Calculated properties

Q: What does DFT-PBEsol give for MnFe$_{2}$Ni$_{3}$ (space group P2/m) ((001) plane strained biaxially by -0.75%)?
A: The volume is 10.6 Å³/atom.

Q: What does DFT-PBEsol give for ordered Si$_{0.5}$Ge$_{2.5}$P$_{4}$ (space group Pm)?
A: The volume is 22.2 Å³/atom.

Q: What does DFT-PBEsol give for CdS (space group P6$_{3}$mc) (starting from the P63mc structure)?
A: The volume is 24.8 Å³/atom.
Experimentally, CdS (F-43m) has a volume of 24.81 Å³/atom (diffraction).

Task: estimate the GFN1-xTB (tight binding) result for Co$_{3}$NiSi$_{4}$ (space group R3) ((0001) plane strained biaxially by -1%).
Answer: volume 11.6 Å³/atom

Task: estimate the DFT-PBEsol result for ZrWO$_{5}$ (space group Pm) ((001) plane strained biaxially by +2%).
Answer: volume 14.1 Å³/atom

Task: estimate the PET-OMat-S (machine-learned potential) result for TaSiC2 (space group R3m).
Answer: volume 12.4 Å³/atom

Task: estimate the PET-OMAD-S (machine-learned potential) result for Na$_{2}$MgGeO$_{4}$ (space group C2/m) ((001) plane strained biaxially by -1.5%).
Answer: volume 10.1 Å³/atom

Q: What does SevenNet-l3i5 (machine-learned potential) give for Zn2InGaO5 (space group P63/mmc)?
A: The volume is 12.3 Å³/atom.

Task: estimate the PET-OMat-S (machine-learned potential) result for Ge5Se2Te3 (space group R-3m).
Answer: volume 25.3 Å³/atom

Q: What does PET-OMat-S (machine-learned potential) give for KEuHfMoO$_{6}$ (space group F$\bar{4}$3m)?
A: The volume is 13.5 Å³/atom.

Task: estimate the rSCAN result for ordered In$_{0.25}$Ga$_{0.25}$Al$_{0.5}$N (space group P3m1).
Answer: volume 11.9 Å³/atom

Q: What does PET-OMAD-S (machine-learned potential) give for Sc$_{4}$YAl$_{2}$N$_{7}$ (space group R3m) (at 8 GPa)?
A: The volume is 10.4 Å³/atom.

Task: estimate the PBE+D3(BJ) result for WSTe (space group R3m) (at 2 GPa).
Answer: volume 19.9 Å³/atom

Q: What does PET-OMAD-S (machine-learned potential) give for CsCl-type CsAu (space group Pm-3m) (-1% uniaxial strain along [110])?
A: The volume is 35.8 Å³/atom.
Experimentally, unstrained CsAu (Pm-3m) has a volume of 38.71 Å³/atom (diffraction).

Task: estimate the GFN1-xTB (tight binding) result for Ga$_{4}$SnO$_{8}$ (space group C2/m) ((100) plane strained biaxially by +1.5%).
Answer: volume 11.7 Å³/atom

Q: What does DFT-PBEsol give for Y$_{3}$SiF$_{5}$ (space group P$\bar{6}$2m)?
A: The volume is 17.1 Å³/atom.

Task: estimate the rev-vdW-DF2 result for CaInNH₂ (space group P6̄m2) (under an applied pressure of 1 GPa).
Answer: volume 18.8 Å³/atom

Task: estimate the DFT-PBE result for rock-salt TiC (space group Fm-3m).
Answer: volume 10.2 Å³/atom
As measured, it has a volume of 10.13 Å³/atom (diffraction).

Q: What does DFT-PBEsol give for Pb2STe (space group R-3m)?
A: The volume is 29.3 Å³/atom.

Task: estimate the SevenNet-0 (machine-learned potential) result for Pt$_{2}$NiCu$_{3}$ (space group Cm).
Answer: volume 13.0 Å³/atom

Q: What does DFT-PBE give for NiPt (space group P3m1) (no spin)?
A: The volume is 13.5 Å³/atom.

Q: What does SevenNet-l3i5 (machine-learned potential) give for C11b Cr2Al (space group I4/mmm)?
A: The volume is 12.6 Å³/atom.

Task: estimate the MACE-MPA-0+D3(BJ) (machine-learned potential) result for BiSb$_{3}$Se$_{3}$Te$_{3}$ (space group R3m) ((001) plane strained biaxially by +0.8%).
Answer: volume 29.5 Å³/atom

Task: estimate the r2SCAN+D3(BJ) result for HfZr3O8 (space group Immm).
Answer: volume 12.7 Å³/atom